Calculated properties

At the r²SCAN level, monoclinic Pt2SiSn in P21/c, no. 14 shows a theoretical band gap of 0.00 eV.
At the HSE06 level, monoclinic OsSSb in P21/c, no. 14 shows a theoretical band gap of 1.87 eV. As measured, it has a band gap of 1.2 eV (powder, 300 K, handbook value).
According to PBE, trigonal C8Nb9S2 in P-3m1, no. 164 has a theoretical band gap of 0.00 eV.
According to r²SCAN, Pt2HgZn in P4/mmm has a theoretical band gap of 0.00 eV.
According to HSE06, tetragonal HgLi2O2 in I4/mmm, no. 139 has a theoretical band gap of 4.08 eV.
According to PBE0, rhombohedral F5RbTl4 in R3, no. 146 has a theoretical band gap of 5.31 eV.
At the r²SCAN level, Li3Y2Ni2Sb3 in P3m1 shows a theoretical band gap of 0.00 eV.
According to r2SCAN+rVV10, Rb2CrSnCl6 in P-1 has a theoretical band gap of 1.56 eV.